DFT results

| compound | symmetry | case | method | remark | result | observed |
|---|---|---|---|---|---|---|
| monoclinic CdBi₄O₉ | P2/c | - | HSE | - | calculated least direct gap 2.49 eV | - |
| monoclinic Zr₆N₅ | C2/m | - | r²SCAN | - | spread of the superconducting gap over the Fermi surface in r2SCAN 42 %; coherence length without defects in r2SCAN 82 nm; London penetration depth without defects 65 nm; product of λ and the phonons' mean square energy in r2SCAN 932 meV²; logarithmic mean energy of the phonons that couple in r2SCAN 30.6 meV | - |
| tetragonal Ac₂CaGe₂ | P4/mbm | - | r2SCAN+rVV10 | - | bulk modulus 54 GPa | - |
| monoclinic SiBrCl₂ | C2/m | - | HSE | - | energy of formation -1.13 eV/atom | - |
| orthorhombic TiHf₂O₆ | Pbcn | - | r²SCAN | - | change of the mean refractive index with pressure 0.32 10⁻³ per GPa; largest stress-optic coefficient 10.4 per TPa; largest acousto-optic figure of merit for longitudinal sound 1.77 10⁻¹⁵ s³/kg; largest Brillouin figure n⁷p²/ρv 46.1 10⁻⁹ m² s/kg | - |
| orthorhombic SnIr₂Sr₂ | Immm | spin-orbit: if heavy | the bands' velocities (r2SCAN, with PBEsol's spin-orbit correction) | - | plasma energy in r2SCAN 3.23 eV | - |
| orthorhombic yttrium scandate (YScO₃) | Pnma | - | Boltzmann equation in the hybrid HSE06 | - | share of the lattice thermal conductivity that is tunnelling between modes at 300 K by the Boltzmann equation in HSE06 18.55 %; ratio of the lattice thermal conductivity in HSE06 at 300 K in the best direction to that in the worst 1.17; lattice thermal conductivity in HSE06 at 300 K in the worst direction 3.04 W/(m K); mean width of the phonons, as a share of their frequency, in HSE06 at 300 K 3.8 %; mean lattice thermal conductivity at 300 K by the Boltzmann equation in HSE06 3.26 W/(m K) | YScO3 (cubic sesquioxide, Ia-3): thermal conductivity = 4.1 W/(m K) (single crystal, undoped) |
| monoclinic InCdAgS₃ | Cc | - | r2SCAN+rVV10 | - | density 4.86 g/cm³; cohesive energy 3.35 eV/atom | - |
| monoclinic Al₂Cu₂Te₃Se | C2 | - | r2SCAN+rVV10 | - | density 5.23 g/cm³; energy above competing phases 13 meV/atom; cohesive energy 3.72 eV/atom | - |
| orthorhombic CuSc₃ | Pnma | (031) facet | r²SCAN | - | work function 3.72 eV | - |
| mcconnellite (cuprous chromite) | - | - | Boltzmann equation in the hybrid HSE06 | without scattering by spins | ratio of the best direction's lattice thermal conductivity to the worst's at 300 K by the Boltzmann equation in HSE06 1.17; lattice thermal conductivity in its worst direction at 300 K by the Boltzmann equation in HSE06 77.60 W/(m K); mean lattice thermal conductivity at 300 K by the Boltzmann equation in HSE06 81.97 W/(m K) | thermal conductivity = 5.5 W/(m K) (polycrystal, 300 K) |
| popovite (Cu₅O₁₀As₂) | - | - | r2SCAN, with a core hole | - | mean O 1s binding energy with a core hole 529.86 eV; range of the O 1s binding energies over the sites 1.15 eV | - |